First-principles data

| Formula | Space group | Case | Functional | Remark | Result | observed |
|---|---|---|---|---|---|---|
| BaSeP2O8 | No. 12 | -4.5% biaxial strain parallel to (001) | BEEF-vdW | - | ΔE vs. the undeformed cell 27.92 meV per atom; average in-plane normal stress (+ tensile, − compressive) -6.901 GPa | - |
| A15 Mo3Al | Pm-3n | +2% uniaxial strain along [111] | r2SCAN | - | calculated Eg 0.0 eV | unstrained Mo3Al (Pm-3n): band gap 0 eV (a metal, no gap) |
| Y3PS2 | C2/m | C2/m order | vdW-DF2 | doubtful: it includes the strain energy of another functional's geometry | energy relative to the ordered Immm structure -0.888 meV per atom | - |
| InZnRh4Sc2 | No. 166 | - | PET-OMat-S (machine-learned potential) | - | atomic volume 16 Å³ per atom | - |
| InGaAl3Sb5 | Cm | +1.6% biaxial strain in the (001) plane | PBEsol | - | calculated lowest direct bandgap 0.502 eV | - |
| Fe3Pt2Mn3 | No. 166 | external pressure of 4.5 GPa | HISS | not the ground state; doubtful: the cells may be in different spin or electronic states, so their differences needn't come from the stated change | near-Fermi-level density of states (DOS, window half-width ≈ 0.2 eV) 0.172 states/eV per atom; electron spin polarization in an energy window around EF 20.51 %; maximum site-projected spin moment 4.131 μB | - |
| Tl5Ag | No. 123 | keeping the AgIn5 lattice | PBEsol | - | near-Fermi-level density of states (DOS, window half-width ≈ 0.2 eV) 0.438 states/eV per atom | - |
| Cu9Ni | No. 8 | uniaxial [001] strain of -2% | r2SCAN | - | atomic volume 11 Å³ per atom | - |
| Hf3Mn2Ag | P4/mmm | at 15 GPa | OFR2 | - | calculated Eg 0.0 eV | - |
| Mn7Si | Fm-3m | - | TM | doubtful | near-Fermi-level density of states (DOS, window half-width ≈ 0.2 eV) 0.860 states/eV per atom; electron spin polarization in an energy window around EF -21.38 %; maximum site-projected spin moment 3.470 μB | - |
| AlIn4N5 | No. 8 | - | r2SCAN | - | electron band mass 0.07 m_0 | - |
| NiK4O4 | No. 12 | ferromagnetic (010) planes stacked antiferromagnetically | r2SCAN | - | atomic volume 18 Å³ per atom | - |
| LiTaO3 | Cmcm | - | PBEsol | without LO-TO splitting | highest phonon wavenumber at q = 0 (without LO–TO splitting) 878 cm-1 | - |
| Pd2AsTe3 | No. 164 | - | PBEsol | without LO-TO splitting | highest phonon wavenumber at q = 0 (without LO–TO splitting) 201 cm-1 | - |
| AgIn8 | I4/mmm | - | PET-OMAD-S (machine-learned potential) | - | atomic volume 24 Å³ per atom | - |
| MnRhCoSi | F-43m | -3% biaxial strain in the (001) plane | MACE-MPA-0 (machine-learned potential) | - | ΔE vs. the undeformed cell 10.15 meV per atom; average in-plane normal stress (+ tensile, − compressive) -3.823 GPa | - |
| SnHf2O | No. 43 | external pressure of 6 GPa | r2SCAN | - | atomic volume 17 Å³ per atom | - |
| CoGaF6 | No. 148 | - | PBEsol | - | second-order elastic constant C13 30.47 GPa; second-order elastic constant C33 118.2 GPa; second-order elastic constant C44 57.01 GPa; maximum site-projected spin moment 3.090 μB; Poisson's ratio from the Hill-averaged bulk and shear moduli 0.088; speed of sound (longitudinal, polycrystalline) 4.537 km s⁻¹ | - |
| Y3PdAg2 | P4/mmm | - | PBEsol | - | second-order elastic constant C33 118.5 GPa; second-order elastic constant C44 36.40 GPa; Poisson's ratio from the Hill-averaged bulk and shear moduli 0.320; speed of sound (longitudinal, polycrystalline) 4.171 km s⁻¹; polycrystalline transverse sound velocity 2.147 km s⁻¹; Debye temperature derived from elastic moduli 254.7 K | - |
| C34H28N4 | No. 12 | external pressure of 3 GPa | HSE06+D3(BJ) | - | lowest zone-centre optic mode frequency (negative when imaginary) 31.54 cm-1 | - |
| PtZrHfTe6 | No. 156 | - | HSE06 | - | near-Fermi-level density of states (DOS, window half-width ≈ 0.2 eV) 0.153 states/eV per atom | - |
| MoNb2Ta2P5 | No. 187 | uniaxial [11-20] strain of -1.5% | r2SCAN | - | atomic volume 15 Å³ per atom | - |
| Cu2VGe | No. 139 | uniaxial [110] strain of -1% | SevenNet-0 (machine-learned potential) | - | atomic volume 13 Å³ per atom | - |
| OsLiCs2C6N6 | No. 225 | - | HSE12 | doubtful: the run may have ended in a false, metastable or unconverged electronic or spin state | maximum site-projected spin moment 0.744 μB | - |